formula & space group & system & lab value & method & volume per atom [Å^3/atom] \\
\hline
quartz (O₂Si) & P3₂21 & +1.5% uniaxial strain along [0001] & unstrained O2Si (P3221): volume = 12.56 Å³/atom (diffraction) & PBEsol & 13.0 \\
Al₂As₃Ga & P3m1 & - & - & r2SCAN-L & 22.9 \\
ordered MgS₀.₅Se₀.₂₅Te₀.₂₅ & Cm & - & - & PBEsol & 20.2 \\
Cu₃Pt₂ & R-3m & - & - & SevenNet-l3i5 (machine-learned potential) & 13.6 \\
lime (CaO) & - & -0.8% biaxial strain in the (111) plane & unstrained CaO (Fm-3m): volume = 13.92 Å³/atom (300 K, diffraction) & N12 & 13.3 \\
BrFr₂I₄P & I4mm & - & - & PBEsol & 45.5 \\
PtTiZn & P4mm & - & - & HISS & 14.8 \\
KNaSbH & P3m1 & - & - & PBEsol & 28.1 \\
AlV₂ & Cmcm & at 9 GPa & - & PBEsol & 13.0 \\
GeNaSb & P6₃mc & -1% biaxial strain in the (0001) plane & - & r2SCAN+SOC & 27.5 \\
AlN & P4₂/mnm & - & AlN (P63mc): volume = 10.43 Å³/atom (diffraction) & PBEsol & 10.9 \\
IrNb₆Sn & Pm-3 & - & - & OFR2 & 17.5 \\
FH₇MgSrZn₂ & Amm2 & - & - & PET-MAD-S 1.6+D3(BJ) (machine-learned potential) & 10.8 \\
ordered Sn₀.₃₇₅Si₀.₁₂₅Ge₀.₅ & Pmm2 & - & - & GFN1-xTB (tight binding) & 27.0 \\
Mg2HgZnS4 & P3m1 & at 1 GPa & - & MACE-MPA-0 (machine-learned potential) & 23.0 \\
ZnN6 & C2 & - & - & HSE06 & 15.1 \\